First-principles data

DSH run on PtTeBr2 in P2_1/m, on the lattice of PtTeCl2 finished: computed band gap = 1.61 eV
PBEsol run on ordered Sc0.25Ga0.25Al0.5N in P3m1 finished: computed band gap = 2.93 eV
HSE06 run on MoNbTa in Imma, on the lattice of ZrNbMo finished: computed band gap = 0.00 eV
HSE06 run on Ca4NPTe in Cmcm finished: computed band gap = 1.54 eV
HSE06 run on Cu5Ti in Cmmm finished: computed band gap = 0.00 eV
PBEsol run on Pt3Y2Si in R-3m, on the lattice of Y2Rh3Si finished: computed band gap = 0.00 eV
vdW-DF-cx run on PtCoO2 in R-3m, +2.4% biaxial strain in the (0001) plane, other dimensions held finished: computed band gap = 0.00 eV [experiment: unstrained PtCoO2 (delafossite 3R, R-3m): band gap = 0 eV (metallic, no gap)]
GW (G₀W₀@r2SCAN) run on PtSnS2Se2 in P3m1 finished: computed band gap = 1.04 eV